DFT results

Q: What does PBEsol on HSE06 bands+SOC give for cristobalite-like boron phosphate (pressure: 16 GPa) (remark: doubtful)?
A: The electron mobility parallel to c at 300 K is 160.4 cm2/V·s.

When NbRh3 (Pm-3m) is measured, the volume is 14.34 Å³/atom (diffraction).
Task: estimate the r2SCAN result for L12 NbRh3.
Answer: cell volume per atom 14.4 Å³ per atom